How well do first-principles methods describe Ba2Zn7F18 (P-1)?

Volume. Calculations give 12.63 Å³/atom with DFT-r2SCAN. Experiment gives 12.68 Å³/atom (diffraction).